Simulation summary

crystal  space group  system  experiment  functional  remark  atomic volume [Å³/atom]
Pt6GeSi2  P-62m  -1% biaxial strain in the (0001) plane  -  DFT (PBE)  -  15.2
cubic perovskite PbTiO3  -  -  PbTiO3 (P4mm): volume = 12.67 Å³/atom (158 K, diffraction)  PET-OMat-S (machine-learned potential)  -  12.5
monoclinic ordered Cd0.25Zn0.75Se0.5Te0.5  Pm  at 1.5 GPa  -  MACE-MPA-0+D3(BJ) (machine-learned potential)  -  26.1
tetragonal SnZnO2  P4mm  at 0.5 GPa  -  PBE+D3(BJ)  -  16.3
orthorhombic Ba3ZrTi2O9  Amm2  +2% equibiaxial strain in (001)  -  r2SCAN meta-GGA  -  13.9
orthorhombic CaZn2NSb  Pmmm  at 4.5 GPa  -  SevenNet-0 (machine-learned potential)  doubtful: it relaxed to a cell whose proportions differ from the given one's by over 8%  17.2
RuNiGeSi  Pm  -2% biaxial strain in the (001) plane  -  DFT (PBE)  -  13.4
cubic InF3  Pm-3m  -  InF3 (R-3c): volume = 15.19 Å³/atom (diffraction)  SCAN  -  17.7
rock-salt HgTe  -  -  HgTe (F-43m): volume = 34.01 Å³/atom (diffraction)  WC  -  27.2
trigonal ordered CrW0.5Mo0.5N2  P3m1  -  -  DFT (PBE)  -  9.2
rhombohedral RhCu  R-3m  at 12 GPa  -  DFT (PBE)  -  12.5
orthorhombic ordered In0.5Ga0.5As0.5Sb0.5  Pmm2  -0.75% equibiaxial strain in (001)  -  DFT (PBEsol)  -  28.2
AsNbO4  Cmcm  -  -  CHGNet 0.3.0 (machine-learned potential)  -  13.6
NbAs2  C2/m  started as C2/m  volume = 18.01 Å³/atom (295 K, diffraction)  DFT (PBE)  -  18.4
trigonal VSn2S3Se3  P3m1  -  -  PBE+D3(BJ)  -  22.0
tetragonal BaPbHf2O6  P4/mmm  -  -  DFT (PBE)  -  14.6
beta′-CuZn  -  -  volume = 12.77 Å³/atom (diffraction)  SCAN  -  12.3
diamond-cubic Ge  -  -  volume = 22.64 Å³/atom (298 K, diffraction)  DFT (PBE)  -  23.9
Li2ZrSO6  R3  -  -  PET-OMat-S+D3(BJ) (machine-learned potential)  -  9.2
AlScN2  P4/mmm  -  -  DFT (PBE)  -  10.2
tetragonal WNb3  P4/mmm  -0.8% equibiaxial strain in (100)  -  PW91  -  17.6
monoclinic Cu2CoNi  P2/m  -  -  DFT (PBE)  -  11.5
tetragonal KMg2Se2  I4/mmm  at 1.5 GPa  -  SevenNet-l3i5 (machine-learned potential)  -  27.6
Mn2SSe  P3m1  -  -  rSCAN  not the ground state  24.1